First-principles data

Au2InSn (space group P-6m2, hexagonal), superlattice with 1/1 periodicity
functional: WC
average volume per atom: 22.4 Å^3/atom

LaAg2AlPb (space group P4/mmm, tetragonal), superlattice with 2/2 periodicity
functional: PET-OMat-S (machine-learned potential)
average volume per atom: 24.4 Å^3/atom

Y2Pt2NiPdIn2 (space group P3m1, trigonal), superlattice with 1/1 periodicity
functional: MACE-MPA-0 (machine-learned potential)
average volume per atom: 20.1 Å^3/atom

NaAgCdSeS (space group P3m1), 1 + 1 superlattice
functional: PBEsol
average volume per atom: 22.2 Å^3/atom

HfNi4Ag (space group F-43m, cubic)
functional: PET-OMat-S (machine-learned potential)
average volume per atom: 13.1 Å^3/atom

YCu3AsP (space group P3m1), 1 + 1 superlattice
functional: PET-MAD-S 1.6 (machine-learned potential)
average volume per atom: 15.5 Å^3/atom

cupric oxide (CuO) (space group P4_2/mmc, tetragonal)
functional: r2SCAN
average volume per atom: 10.7 Å^3/atom
lab value: CuO (C2/c): volume 9.85 Å³/atom (diffraction)

Ir4CoPtNi2 (space group P-4m2, tetragonal), superlattice with 1/1 periodicity
functional: r2SCAN
average volume per atom: 13.0 Å^3/atom

HfV2P (space group Cmcm, orthorhombic)
functional: PBEsol
average volume per atom: 14.5 Å^3/atom

Ta2WAl (space group P4/mmm)
functional: MS-B86bl
average volume per atom: 16.7 Å^3/atom

Cu3Ag3Al2 (space group Pmm2, orthorhombic), superlattice with 1/1 periodicity
functional: HSE06
average volume per atom: 14.8 Å^3/atom

Rh2CoAl3 (space group Cmmm, orthorhombic)
functional: PBEsol
average volume per atom: 12.7 Å^3/atom

TiRhCu (space group Cmcm, orthorhombic)
functional: SevenNet-0 (machine-learned potential)
remark: doubtful: it relaxed to a cell whose proportions differ from the given one's by over 8%
average volume per atom: 14.0 Å^3/atom

RhZn2Ga (space group P2_1/m, monoclinic)
functional: PET-OMAD-S (machine-learned potential)
average volume per atom: 13.8 Å^3/atom

chalcopyrite CuGaSe2 (space group I-42d)
functional: PBEsol
average volume per atom: 21.5 Å^3/atom
lab value: volume 21.76 Å³/atom (293 K, diffraction)

TaTiW2 (space group P4/mmm, tetragonal), superlattice with 1/1 periodicity
functional: PET-MAD-S 1.6 (machine-learned potential)
average volume per atom: 16.5 Å^3/atom

Sc2SeSF2 (space group Pmm2, orthorhombic), superlattice with 3/3 periodicity
functional: HSE06
average volume per atom: 14.4 Å^3/atom

RuWO4 (space group Cmmm, orthorhombic), superlattice with 1/1 periodicity
functional: SCAN
average volume per atom: 10.8 Å^3/atom

VCoNiSi3 (space group R3m, rhombohedral)
functional: PBEsol
average volume per atom: 12.9 Å^3/atom

BaAg2SbAs (space group I4mm, tetragonal), superlattice with 1/1 periodicity
functional: r2SCAN
average volume per atom: 25.6 Å^3/atom

ZrScAl (space group P3m1, trigonal), superlattice with 4/4 periodicity
functional: LDA
average volume per atom: 19.6 Å^3/atom

Mg2CoRhGa3 (space group Cm, monoclinic), superlattice with 1/1 periodicity
functional: r2SCAN
average volume per atom: 15.9 Å^3/atom

Ti3Mn3O (space group P-31m, trigonal), superlattice with 2/2 periodicity
functional: MACE-MPA-0 (machine-learned potential)
average volume per atom: 15.7 Å^3/atom

Ti4Mn3Rh (space group P4/mmm, tetragonal)
functional: PET-OMat-S (machine-learned potential)
average volume per atom: 13.7 Å^3/atom

A15 V3Au (space group Pm-3n)
functional: SevenNet-0 (machine-learned potential)
average volume per atom: 14.5 Å^3/atom
lab value: V3Au (Pm-3m): volume 15.57 Å³/atom (diffraction)

Rh10SnPb (space group Cmmm, orthorhombic), superlattice with 2/2 periodicity
functional: PET-OMat-S (machine-learned potential)
average volume per atom: 15.3 Å^3/atom

Hf2CuPd (space group Pmm2), 3 + 3 superlattice
functional: HSE06
average volume per atom: 17.7 Å^3/atom

AlAg (space group P-6m2), 1 + 1 superlattice
functional: LDA
average volume per atom: 15.8 Å^3/atom
lab value: AlAg (R-3m): volume 17.18 Å³/atom (diffraction)

Pd2AlGa (space group P4/mmm, tetragonal), superlattice with 3/3 periodicity
functional: r2SCAN
average volume per atom: 14.4 Å^3/atom

RbScSeS (space group Pm, monoclinic), superlattice with 1/1 periodicity
functional: HSE06
average volume per atom: 26.0 Å^3/atom

LiAuP2 (space group Cc)
functional: MACE-MPA-0 (machine-learned potential)
average volume per atom: 18.2 Å^3/atom

La2Pd4Sb2AsP (space group P2_1/m, monoclinic), superlattice with 2/2 periodicity
functional: HSE06
average volume per atom: 20.7 Å^3/atom